Simulation summary

Ca3Hf3Cd2C2 (space group P-4m2) by PBEsol => calculated band gap 0.00 eV
WCoAl10 (space group R-3) by EAM (force field) => volume 16.3 Å³/atom
RbKDy2S4 (space group C2/m) by PET-OMat-S (machine-learned potential) => shear modulus (Hill average) 27.14 GPa, Young's modulus (Hill average) 67.27 GPa
LaBi3O8 (space group Cm) by r²SCAN => volume 14.9 Å³/atom
SnGe3Si2N8 (space group Pm) by PBE => lattice constant a 8.021 Å, lattice constant b 3.101 Å, lattice constant c 8.135 Å, density 4.755 g/cm³, mean distance to the nearest neighbour 1.813 Å, β of the conventional cell 119.4 °
MnTe2 (space group Pa-3) by PBE => net magnetic moment 1.05 μB/atom
MnHg2Pb2 (space group Fmmm) by vdW-DF-C09 => density of states within about 0.2 eV of the Fermi level 0.578 states/eV per atom, spin polarisation near the Fermi level -15.08 %, largest spin moment on one atom 2.891 μB
BN (space group F-43m) by PBE0 => calculated band gap 6.66 eV; vs lab value: band gap = 6.4 eV (zincblende, 300 K)
MgMnS2 (space group C2/m) by PET-OMat-S (machine-learned potential) => bulk modulus 73 GPa
LaScTe3 (space group P3m1) by PBE+D3(BJ) (remark: doubtful) => mean electronic relative permittivity 8.117, long-wavelength refractive index (mean over directions) 2.849
hexagonal-diamond germanium, -0.5% uniaxial deformation along [11-20] by revPBE => volume 24.5 Å³/atom; vs lab value: unstrained Ge (Fd-3m): volume = 22.64 Å³/atom (298 K, diffraction)
YScAlN3 (space group Imm2) by PBE => calculated band gap 0.60 eV
TaHf2NbGe4 (space group Pmmm) by PET-OMat-S (machine-learned potential) => formation energy -0.28 eV/atom
SnZn4SeTe4 (space group R3m) by PBEsol => density 6.416 g/cm³, mean distance to the nearest neighbour 2.675 Å, lattice constant a 4.125 Å, lattice constant c 51.09 Å, mean distance from the Zn site to its 6 nearest neighbours 2.831 Å
In3GaSe4 (space group P3m1), +2% uniaxial strain along [11-20] by PBE+D3(BJ) => volume 28.3 Å³/atom
InGa2P3 (space group P3m1), -3% uniaxial deformation along [0001] by PBEsol => mean transverse strain 0.695 %